Within DFT-HSE06, Mg2CdZn3Te6 (#156) ((0001) in-plane biaxial strain of +2.4%, no out-of-plane cell relaxation) is found to have a computed minimum direct band gap of 1.906 eV.

Within DFT-HSE06, BaBiO2Cl (#107) is found to have a computed minimum direct band gap of 3.627 eV. Experiment gives BaBiO2Cl (Cmcm) a band gap of 3.71 eV (powder, UV-vis diffuse reflectance).

HgBe3S3Se (#160) was studied in PBEsol+D3(BJ), where its computed minimum direct band gap equals 1.266 eV.

Within DD-RSH-CAM, Na2HgSiS3Te (Cm) (on the lattice of Ag2HgSiS3Te) is found to have a computed minimum direct band gap of 2.622 eV.